Benchmark for Rb2P3 (Fmmm)

Volume
- calculated, LAK: 31.97 Å³/atom
- calculated, DFT-r2SCAN: 32.16 Å³/atom
- calculated, PET-OMat-S (machine-learned potential): 33.51 Å³/atom
- calculated, DFT-PBE: 33.13 Å³/atom
- calculated, r2SCAN+rVV10: 31.17 Å³/atom
- expt.: 31.77 Å³/atom (diffraction)